DFT results

PET-OMat-S (machine-learned potential) run on HfZr2Ni4Ge4 (Immm) finished: incompressibility = 150 GPa
GGA-PBEsol run on CrFe2ZnN (P4/mmm) (remark: doubtful) finished: incompressibility = 206 GPa
r²SCAN run on TiRhCoPb (F-43m) (remark: not the ground state) finished: incompressibility = 163 GPa
GGA-PBEsol run on MnFeB8 (P2/m) finished: incompressibility = 290 GPa
r2SCAN+D3(BJ) run on NbW3Se7Te (P3m1) finished: incompressibility = 48 GPa
r²SCAN run on Cu2SiS2Te (Imm2) finished: incompressibility = 75 GPa
GGA-PBEsol run on ordered Hg0.4Zn0.6S0.4Se0.6 (Imm2) finished: incompressibility = 63 GPa
r²SCAN run on Ca2AgBiTe4 (P2/m) finished: incompressibility = 44 GPa
SevenNet-0 (machine-learned potential) run on AgIn2F7 (R-3m) finished: incompressibility = 76 GPa
PET-MAD-S 1.6+D3(BJ) (machine-learned potential) run on CuCd2GaS4 (I-42m) finished: incompressibility = 71 GPa
GGA-PBEsol run on CsNa2Au3Sb2 (R-3m) finished: incompressibility = 26 GPa
GGA-PBEsol run on As (Pm-3m) finished: incompressibility = 89 GPa [experiment: As (R-3m): bulk modulus = 41.2 GPa (single crystal, single-crystal X-ray diffraction in helium at room temperature)]
MACE-MPA-0 (machine-learned potential) run on K5CuO2Te (P4/mmm) finished: incompressibility = 23 GPa
GGA-PBEsol run on Pb2BiI (R-3m) finished: incompressibility = 35 GPa
r²SCAN run on Co4AgRu5 (P4/mmm) (remark: doubtful) finished: incompressibility = 144 GPa
PET-OMAD-S (machine-learned potential) run on VTa8 (I4/mmm), on the lattice of VMo8 finished: incompressibility = 293 GPa
r²SCAN run on TiTaGe2Si2 (F222) finished: incompressibility = 156 GPa
SevenNet-l3i5 (machine-learned potential) run on Na3Tl3Ga2N6 (P-6) finished: incompressibility = 57 GPa
MACE-MPA-0 (machine-learned potential) run on VSi4 (Im-3m) finished: incompressibility = 113 GPa
PET-OMat-S (machine-learned potential) run on ScAs (P63/mmc) finished: incompressibility = 82 GPa
r²SCAN run on Sc3CoIn3Ge2 (P-62m) finished: incompressibility = 94 GPa
GGA-PBEsol run on Nb3Ru4In (R-3m) finished: incompressibility = 234 GPa
r²SCAN run on InGa5N3As3 (Pmm2) finished: incompressibility = 103 GPa
MACE-MPA-0 (machine-learned potential) run on LuPd2Sb (Fm-3m) (remark: doubtful: the cell is unstable against strain in DFT) finished: incompressibility = 114 GPa
PET-MAD-S 1.6 (machine-learned potential) run on ordered Ta0.75Nb0.25 (Cmcm) finished: incompressibility = 127 GPa
r²SCAN run on Pt2NiAl4 (R-3m) finished: incompressibility = 167 GPa
PET-OMat-S (machine-learned potential) run on Co6HfTaTiSi6 (Fmm2) finished: incompressibility = 188 GPa
MACE-MPA-0 (machine-learned potential) run on Sr2LaTaO6 (C2/m) finished: incompressibility = 121 GPa
PET-OMat-S (machine-learned potential) run on Mg4NiPdGe2 (P-6m2) finished: incompressibility = 75 GPa
PET-OMat-S (machine-learned potential) run on Ca4Au4AlCd (Pmmm) finished: incompressibility = 56 GPa
SevenNet-0 (machine-learned potential) run on ZnHfF6 (P-31c) finished: incompressibility = 28 GPa
SevenNet-l3i5+D3(BJ) (machine-learned potential) run on Se2Br (C2/m) (remark: doubtful: it relaxed to a cell whose proportions differ from the given one's by over 8%) finished: incompressibility = 29 GPa